First-principles data

PET-OMat-S (machine-learned potential) gives BaMgAu2Zn (space group F222, orthorhombic) (atomic ordering with F222 symmetry) a shear modulus (Hill average) of 13.84 GPa, a Young's modulus (Hill average) of 37.80 GPa, a highest zone-centre vibration of the computed cell of 237.5 cm⁻¹, an energy relative to the I-4m2 order of 3.079 meV/atom, a Poisson's ratio (Hill average) of 0.365 and a longitudinal speed of sound in a polycrystal of 2.800 km/s.
PET-MAD-S 1.6 (machine-learned potential) gives Cs2Rb2HgSb2 (space group R-3m) (on the lattice of Cs2K2HgSb2) a shear modulus (Hill average) of 4.85 GPa, a Young's modulus (Hill average) of 12.85 GPa, an elastic constant C11 of 18.98 GPa, an elastic constant C12 of 8.92 GPa, an elastic constant C13 of 6.71 GPa and an elastic constant C33 of 27.49 GPa.
PET-OMAD-S (machine-learned potential) predicts that TiNb3S6Se2 (space group R-3m, rhombohedral) has a shear modulus (Hill average) of 30.11 GPa, a Young's modulus (Hill average) of 77.20 GPa, an elastic constant C11 of 93.81 GPa, an elastic constant C12 of 38.06 GPa, an elastic constant C13 of 39.37 GPa and an elastic constant C33 of 111.3 GPa.
SevenNet-l3i5 (machine-learned potential) gives SrLa2TiO6 (space group R-3, rhombohedral) (cell parameters taken from SrLa2SnO6) a shear modulus (Hill average) of 45.36 GPa, a Young's modulus (Hill average) of 112.2 GPa, an elastic constant C11 of 153.9 GPa, an elastic constant C12 of 51.30 GPa, an elastic constant C13 of 21.26 GPa and an elastic constant C33 of 147.1 GPa.
PET-OMAD-S (machine-learned potential) predicts that SrAg2S2 (space group P-3m1) has a shear modulus (Hill average) of 24.60 GPa, a Young's modulus (Hill average) of 65.32 GPa, an elastic constant C11 of 103.7 GPa, an elastic constant C12 of 48.57 GPa, an elastic constant C13 of 43.28 GPa and an elastic constant C33 of 93.00 GPa.
MACE-MPA-0 (machine-learned potential) gives Cu2In2SnSb (space group R3m, rhombohedral) a shear modulus (Hill average) of 13.36 GPa, a Young's modulus (Hill average) of 37.06 GPa, an elastic constant C11 of 72.24 GPa, an elastic constant C12 of 43.80 GPa, an elastic constant C13 of 48.45 GPa and an elastic constant C33 of 66.93 GPa.
DFT-PBEsol gives Na2AuBi (space group Cmcm, orthorhombic) a shear modulus (Hill average) of 13.30 GPa, a Young's modulus (Hill average) of 34.19 GPa, a Poisson's ratio (Hill average) of 0.285, a longitudinal speed of sound in a polycrystal of 2.483 km/s and a transverse speed of sound in a polycrystal of 1.361 km/s.
rVV10 predicts that C18H14N2O2Se2 (space group P21/c) has a shear modulus (Hill average) of 5.89 GPa, a Young's modulus (Hill average) of 15.84 GPa and a Poisson's ratio (Hill average) of 0.345.
PET-OMat-S (machine-learned potential) predicts that TaWIrCo5 (space group Amm2, orthorhombic) has a shear modulus (Hill average) of 130.3 GPa, a Young's modulus (Hill average) of 333.6 GPa, a Poisson's ratio (Hill average) of 0.280, a longitudinal speed of sound in a polycrystal of 5.466 km/s, a transverse speed of sound in a polycrystal of 3.020 km/s and an elastic Debye temperature of 433.1 K.
PET-OMat-S (machine-learned potential) gives NiRhCu6 (space group P4/mmm, tetragonal) a shear modulus (Hill average) of 48.63 GPa, a Young's modulus (Hill average) of 132.7 GPa, an elastic constant C11 of 252.8 GPa, an elastic constant C12 of 85.48 GPa, an elastic constant C13 of 153.0 GPa and an elastic constant C33 of 179.1 GPa.
PET-OMAD-S (machine-learned potential) gives Nb6AlAu (space group Pm-3) a shear modulus (Hill average) of 52.98 GPa, a Young's modulus (Hill average) of 142.7 GPa, an elastic constant C11 of 267.9 GPa, an elastic constant C12 of 98.05 GPa, an elastic constant C44 of 38.26 GPa and a Poisson's ratio (Hill average) of 0.346.
CHGNet 0.3.0 (machine-learned potential) predicts that rock-salt ZrN has a shear modulus (Hill average) of 48.02 GPa, a Young's modulus (Hill average) of 134.3 GPa, an elastic constant C11 of 289.9 GPa, an elastic constant C12 of 185.1 GPa, an elastic constant C44 of 45.30 GPa and a Poisson's ratio (Hill average) of 0.398. Experimentally, ZrN (Fm-3m) has a shear modulus of 159 GPa (NaCl type), a Young's modulus of 510 GPa (fcc), a C11 of 471 GPa (295 K, neutron scattering), a C12 of 88 GPa (rock salt), a C44 of 138 GPa (295 K, neutron scattering) and a Poisson's ratio of 0.22 (sound velocity).
PET-OMat-S (machine-learned potential) predicts that MnCo2Al3 (space group I4/mmm, tetragonal) has a shear modulus (Hill average) of 91.77 GPa, a Young's modulus (Hill average) of 231.4 GPa, an elastic constant C11 of 312.3 GPa, an elastic constant C12 of 45.10 GPa, an elastic constant C13 of 123.1 GPa and an elastic constant C33 of 243.4 GPa.
MACE-MPA-0 (machine-learned potential) predicts that Cr4CoGaS8 (space group F-43m, cubic) has a shear modulus (Hill average) of 35.07 GPa, a Young's modulus (Hill average) of 88.08 GPa, an elastic constant C11 of 101.7 GPa, an elastic constant C12 of 39.29 GPa, an elastic constant C44 of 37.94 GPa and a Poisson's ratio (Hill average) of 0.256.
PET-OMat-S (machine-learned potential) predicts that Ti4CoSe8 (space group C2/m, monoclinic) has a shear modulus (Hill average) of 38.11 GPa, a Young's modulus (Hill average) of 91.84 GPa, a Poisson's ratio (Hill average) of 0.205, a longitudinal speed of sound in a polycrystal of 4.274 km/s, a transverse speed of sound in a polycrystal of 2.604 km/s and an elastic Debye temperature of 315.2 K.
PET-OMAD-S (machine-learned potential) gives Ta5C3P2 (space group R-3m, rhombohedral) a shear modulus (Hill average) of 124.3 GPa, a Young's modulus (Hill average) of 319.3 GPa, an elastic constant C11 of 369.3 GPa, an elastic constant C12 of 137.2 GPa, an elastic constant C13 of 215.4 GPa and an elastic constant C33 of 354.0 GPa.
PET-MAD-S 1.6 (machine-learned potential) predicts that Pt3AgAu (space group P1, triclinic) has a shear modulus (Hill average) of 46.47 GPa, a Young's modulus (Hill average) of 128.4 GPa, a highest zone-centre vibration of the computed cell of 181.6 cm⁻¹, an energy relative to the Cm order of -0.181 meV/atom, a Poisson's ratio (Hill average) of 0.382 and a longitudinal speed of sound in a polycrystal of 3.635 km/s.
MACE-MPA-0 (machine-learned potential) gives Ba2SrIn3Ge3H3 (space group R3, rhombohedral) a shear modulus (Hill average) of 23.81 GPa, a Young's modulus (Hill average) of 58.79 GPa, an elastic constant C11 of 78.16 GPa, an elastic constant C12 of 28.03 GPa, an elastic constant C13 of 20.89 GPa and an elastic constant C33 of 47.93 GPa.
PET-MAD-S 1.6 (machine-learned potential) predicts that RbKNaBi (space group P6_3mc, hexagonal) has a shear modulus (Hill average) of 8.99 GPa, a Young's modulus (Hill average) of 20.34 GPa, an elastic constant C11 of 26.99 GPa, an elastic constant C12 of 6.53 GPa, an elastic constant C13 of 1.57 GPa and an elastic constant C33 of 14.63 GPa.
DFT-PBEsol gives ordered Sc0.25In0.75N (space group Pm-3m, cubic) a shear modulus (Hill average) of 108.7 GPa, a Young's modulus (Hill average) of 273.0 GPa, an elastic constant C11 of 298.9 GPa, an elastic constant C12 of 129.6 GPa and an elastic constant C44 of 128.6 GPa.
DFT-PBEsol gives ordered Mg0.25Cd0.75Po (space group P-43m, cubic) a shear modulus (Hill average) of 10.15 GPa, a Young's modulus (Hill average) of 27.73 GPa, an elastic constant C11 of 42.71 GPa, an elastic constant C12 of 30.27 GPa, an elastic constant C44 of 14.10 GPa and a Poisson's ratio (Hill average) of 0.366.
MACE-MPA-0 (machine-learned potential) gives Ba4Al6O12Se (space group I-43m, cubic) a shear modulus (Hill average) of 36.68 GPa, a Young's modulus (Hill average) of 93.87 GPa, an elastic constant C11 of 107.0 GPa, an elastic constant C12 of 52.85 GPa, an elastic constant C44 of 44.93 GPa and a Poisson's ratio (Hill average) of 0.279.
MACE-MPA-0 (machine-learned potential) predicts that PdAu8 (space group I4/mmm, tetragonal) has a shear modulus (Hill average) of 25.36 GPa, a Young's modulus (Hill average) of 71.70 GPa, an elastic constant C11 of 179.4 GPa, an elastic constant C12 of 109.0 GPa, an elastic constant C13 of 127.8 GPa and an elastic constant C33 of 159.5 GPa.
DFT-PBEsol gives CuPtF6 (space group P-1, triclinic) a shear modulus (Hill average) of 15.07 GPa, a Young's modulus (Hill average) of 39.75 GPa, a largest spin moment on one atom of 0.656 μB, a Poisson's ratio (Hill average) of 0.319, a longitudinal speed of sound in a polycrystal of 3.003 km/s and a transverse speed of sound in a polycrystal of 1.548 km/s.
DFT-PBEsol predicts that BaBiPO6 (space group P312, trigonal) has a shear modulus (Hill average) of 41.11 GPa, a Young's modulus (Hill average) of 108.5 GPa, an elastic constant C11 of 207.0 GPa, an elastic constant C12 of 110.0 GPa and an elastic constant C13 of 52.14 GPa.
PET-MAD-S 1.6 (machine-learned potential) gives BaMoSe3 (space group Pm-3m, cubic) a shear modulus (Hill average) of 26.50 GPa, a Young's modulus (Hill average) of 69.95 GPa, an elastic constant C11 of 91.32 GPa, an elastic constant C12 of 51.54 GPa, an elastic constant C44 of 32.11 GPa and a Poisson's ratio (Hill average) of 0.320.
PET-OMat-S (machine-learned potential) predicts that Cu2ZnHfS4 (space group I-4, tetragonal) has a shear modulus (Hill average) of 21.30 GPa, a Young's modulus (Hill average) of 58.33 GPa, an elastic constant C11 of 91.90 GPa, an elastic constant C12 of 63.67 GPa, an elastic constant C13 of 65.99 GPa and an elastic constant C33 of 95.16 GPa.
PET-OMat-S (machine-learned potential) predicts that La2ScAg (space group I4/mmm) has a shear modulus (Hill average) of 20.28 GPa, a Young's modulus (Hill average) of 51.98 GPa, an elastic constant C11 of 63.22 GPa, an elastic constant C12 of 30.10 GPa, an elastic constant C13 of 30.31 GPa and an elastic constant C33 of 50.93 GPa.
DFT-r2SCAN predicts that KLaBr4 (space group P4/mmm, tetragonal) has a shear modulus (Hill average) of 11.38 GPa, a Young's modulus (Hill average) of 29.73 GPa, an elastic constant C11 of 50.17 GPa, an elastic constant C12 of 30.77 GPa and an elastic constant C13 of 10.99 GPa.
WC gives rock-salt RbH a shear modulus (Hill average) of 7.86 GPa, an elastic constant C12 of 3.24 GPa, an elastic constant C44 of 6.32 GPa and a Poisson's ratio (Hill average) of 0.200.
SevenNet-0 (machine-learned potential) predicts that TaRuCuPt (space group Pmmm, orthorhombic) (remark: doubtful: it relaxed to a cell whose proportions differ from the given one's by over 8%) has a shear modulus (Hill average) of 47.76 GPa, a Young's modulus (Hill average) of 134.4 GPa, a Poisson's ratio (Hill average) of 0.407, a longitudinal speed of sound in a polycrystal of 4.497 km/s, a transverse speed of sound in a polycrystal of 1.777 km/s and an elastic Debye temperature of 243.9 K.
DFT-r2SCAN predicts that Mn5GaAl4 (space group P4/mmm) (remark: doubtful: the cell is unstable against strain in DFT) has a shear modulus (Hill average) of 47.39 GPa, a Young's modulus (Hill average) of 123.6 GPa, an elastic constant C11 of 120.9 GPa, an elastic constant C12 of 102.7 GPa, an elastic constant C13 of 95.05 GPa and an elastic constant C33 of 120.5 GPa.